[LDA] Ni2La3B2N3 (I4/mmm), ε_biax = -1.2% in the (001) plane: V/N = 13.3 Å³/atom [measured: unstrained Ni2La3B2N3 (I4/mmm): volume 14.38 Å³/atom (diffraction)]
[PBE] MnP-type platinum silicide: V/N = 15.4 Å³/atom [measured: volume 14.95 Å³/atom (diffraction)]